Calculated properties

DFT-HSE06 gives NbNiGe [I4/mmm] a DOS near E$_{F}$ (about ±0.4 eV) of 0.478 states/eV per atom.

DFT-HSE06 predicts that indium(II) sulfide (InS) [I4/mcm] has a V/N of 26 Å³ per atom. Experiment gives InS (Pnnm) a volume of 23.29 Å³/atom (diffraction).

DFT-r2SCAN predicts that a Ge-on-Ga substitution in AuZn$_{4}$Ga [P4/mmm] (1/4 substitution) (remark: doubtful) has a ΔE$_{sub}$ of 0.4 eV.

optB88-vdW predicts that Li substituting for Au in La6Ir2CoAu [R3] (1 in 4) (remark: doubtful: it includes the strain energy of another functional's geometry) has a ΔE$_{sub}$ of 1.8 eV.

HISS predicts that Ge substituting for Sn in K2TaSnO6 [Fm-3m] (1 in 4) has a DOS near E$_{F}$ (about ±0.4 eV) of 0.386 states/eV per atom.

SOGGA gives the (110) face of PbClBr [Pnma] (3.9 Å thick film) an EA of 3.7 eV.

PET-OMat-S (machine-learned potential) predicts that CaCdFe$_{2}$Ge$_{4}$O$_{12}$ [C2] has a polycrystalline transverse sound velocity of 2.752 km s⁻¹ and a θ$_{D}$ from elastic constants of 393.7 K.

DFT-r2SCAN predicts that BaMg$_{6}$Sn$_{2}$ [P4/mmm] has a lattice parameter a of 4.815 Å and a cell length c of 10.34 Å.